Experiment gives NbSe2 (P63/mmc) a volume of 21.44 Å³/atom (diffraction). Calculations on 2H-niobium(IV) selenide with rev-vdW-DF2 (remark: doubtful: a label or description may not fit the structure that was computed) yield a volume of 22.1 Å³/atom. Calculations on monoclinic InGaAl4Bi4P2 (Cm) with DFT (r2SCAN) yield a volume of 28.6 Å³/atom. Calculations on Ti2CrSi6 (C222) with MACE-MPA-0 (machine-learned potential) yield a volume of 13.2 Å³/atom. Calculations on rhombohedral Li4NCl (R-3m) (under biaxial strain of +3% in the (10-10) plane) with DFT (PBEsol) yield a volume of 12.9 Å³/atom.